Simulation summary

An indium-for-tin substitution in Cd3SnTe4 (P4/mmm, #123) (on 1 of 4 sublattice sites) was studied in r²SCAN, where its electronic DOS in a window of about ±0.4 eV centered on the Fermi energy equals 0.198 states/eV per atom.
MnCo2Ni (Pmm2, #25) was studied in MEAM (force field) (remark: without LO-TO splitting), where its highest phonon wavenumber at q = 0 (without LO–TO splitting) equals 286 cm-1.
Fe4CoNi3 (Cmmm, #65) was studied in PBEsol, where its lattice constant a equals 4.971 Å, its b equals 6.962 Å and its length of lattice vector c equals 4.973 Å.
Within r²SCAN, NaKCl2 (P4/mmm, #123) is found to have a calculated widest gap in the density of states around E_F of 5.519 eV and a calculated energy of the lowest unoccupied state relative to the highest occupied state of 5.519 eV.
Within PBE+D3(BJ), a chlorine-for-sulfur substitution (site 1 of 4) in In3GaS4 (P3m1, #156) (doped with 25% chlorine) is found to have a lattice constant a of 3.754 Å, a length of lattice vector c of 16.22 Å, a mean dopant–neighbour distance over the 3 closest atoms of 2.794 Å and a ΔV_atom/V_atom of -1.317 %.
CuInSn2O6 (R3) was studied in r²SCAN, where its average volume per atom equals 12.4 Å³/atom.
IrBr3 (C2/m) was studied in r2SCAN+D3(BJ), where its average volume per atom equals 26.4 Å³/atom. As measured, it has a volume of 25.96 Å³/atom (diffraction).
Within PBEsol, neutral arsenic on the indium site (next to 1 As and 3 Sb) in In2AlAsSb2 (P3m1, #156) (biaxial ε_∥ = +2%, (0001) plane in the ordered lattice's basis, cell size 24 atoms) is found to have a mean radial displacement of the defect's first coordination shell (positive outward) of -0.018 Å and a maximum change in position of a host atom of 0.040 Å.
An isolated sheet of BiSb3Se3Te3 (Pm, #6) (number of layers: 2) was studied in HSE06@PBE, where its calculated lowest direct bandgap equals 0.689 eV.
The (110) surface plane of ZrPtSi (F-43m, #216) (10.7 Å thick film) was studied in PBEsol, where its ⟨d_NN⟩ equals 2.546 Å, its separation of the film's two opposite outermost atomic planes equals 8.720 Å and its shortest nearest-neighbor distance equals 2.438 Å.
Sr2OS (R-3m, #166) was studied in PBEsol, where its formation energy from the elements equals -2.41 eV per atom.
Within PBEsol+D3(BJ), the (110) surface plane of BC8 Ge (film thickness: 4.9 Å, termination: H) is found to have a calculated VBM–CBM gap of 1.45 eV.